Computed values

* rhombohedral CsK3SSe (space group R3m, rhombohedral): DFT (PBEsol) volume 37.6 Å³ per atom
* tetragonal Lu2ScInO (space group P4/mmm, tetragonal): MACE-MPA-0 (machine-learned potential) volume 20.0 Å³ per atom
* tetragonal CuAl3P2Se2 (space group P-4m2, tetragonal): PET-OMAD-S (machine-learned potential) volume 20.8 Å³ per atom
* tetragonal In2GeS (space group I-42d, tetragonal): PET-MAD-S 1.6 (machine-learned potential) volume 27.6 Å³ per atom
* monoclinic HgZn2CdSSe3 (space group Cm, monoclinic), -1.5% biaxial strain in the (001) plane: r2SCAN meta-GGA volume 24.5 Å³ per atom
* trigonal ZnTe (space group P3m1, trigonal): DFT (PBEsol) volume 27.9 Å³ per atom; vs experiment: ZnTe (F-43m): volume = 28.08 Å³/atom (diffraction)
* tetragonal HfRuN (space group P4/nmm, tetragonal): PET-MAD-S 1.6 (machine-learned potential) volume 12.5 Å³ per atom
* wolframite-type InVO4 (space group P2/c, monoclinic), +0.75% biaxial strain in the (100) plane: r²SCAN+SOC volume 11.1 Å³ per atom; vs experiment: unstrained InVO4 (Cmcm): volume = 13.53 Å³/atom (diffraction)
* YRuIr (space group Imma), -1.5% biaxial strain in the (001) plane: r²SCAN+SOC volume 17.6 Å³ per atom
* rhombohedral SnGeSeTe (space group R3m, rhombohedral), at 1 GPa: PET-OMat-S (machine-learned potential) volume 27.5 Å³ per atom
* Tl2PdHgCl6 (space group C2/m): DFT (PBEsol) volume 27.8 Å³ per atom
* rhombohedral Ga5N3As2 (space group R3m, rhombohedral), at 7.5 GPa: DFT (PBEsol) volume 14.5 Å³ per atom
* Sc3GeSe2 (space group Immm): HSE12 volume 20.5 Å³ per atom
* cubic TiNi2Pb (space group Fm-3m, cubic): OFR2 volume 14.5 Å³ per atom
* orthorhombic In2AlBAs4 (space group Amm2, orthorhombic), at 3 GPa: DFT (PBEsol) volume 21.8 Å³ per atom
* tetragonal MgAl2Te4 (space group I-4, tetragonal): DFT-LDA volume 31.0 Å³ per atom
* Ga3Al3TeSe2S3 (space group P31m): PET-OMat-S+D3(BJ) (machine-learned potential) volume 23.7 Å³ per atom
* tetragonal CoNi5Al2 (space group I4/mmm, tetragonal): DFT (PBEsol) volume 10.9 Å³ per atom
* Cd6MgSe3Te4 (space group R3m): HSEsol volume 31.1 Å³ per atom
* triclinic Mg4Cd2TeSe5 (space group P1, triclinic), +1% uniaxial strain along [001]: r2SCAN meta-GGA volume 28.3 Å³ per atom
* orthorhombic RhPtNi2Cu4 (space group Fmm2, orthorhombic): r2SCAN meta-GGA volume 12.2 Å³ per atom
* tetragonal CuO (space group P4_2/mmc, tetragonal): DFT (PBEsol) volume 10.7 Å³ per atom; vs experiment: CuO (C2/c): volume = 10.13 Å³/atom (diffraction)
* monoclinic NaK2I3 (space group C2/m, monoclinic): DFT (PBEsol) volume 39.4 Å³ per atom
* Pt5Au4 (space group I4/mmm): r2SCAN meta-GGA volume 16.2 Å³ per atom
* monoclinic Al4SiGe3P4 (space group Cm, monoclinic), +1% biaxial strain in the (001) plane: MACE-MPA-0+D3(BJ) (machine-learned potential) volume 21.2 Å³ per atom
* tetragonal ScNbSn (space group P4/nmm, tetragonal): HISS+SOC volume 21.5 Å³ per atom
* cubic Pt6MgAl (space group Fm-3m, cubic): optB86b-vdW volume 15.0 Å³ per atom
* cubic SrAgRhH6 (space group F-43m, cubic): optB88-vdW volume 10.8 Å³ per atom
* rhombohedral ScIn2AlN4 (space group R-3m, rhombohedral), +1.2% biaxial strain in the (0001) plane: DFT-LDA volume 11.1 Å³ per atom
* NbWS2Te2 (space group P3m1): BEEF-vdW volume 23.9 Å³ per atom
* MgAlAsO (space group Pca21): optPBE-vdW volume 17.1 Å³ per atom
* Ni3In (space group Pm-3m): BEEF-vdW volume 13.3 Å³ per atom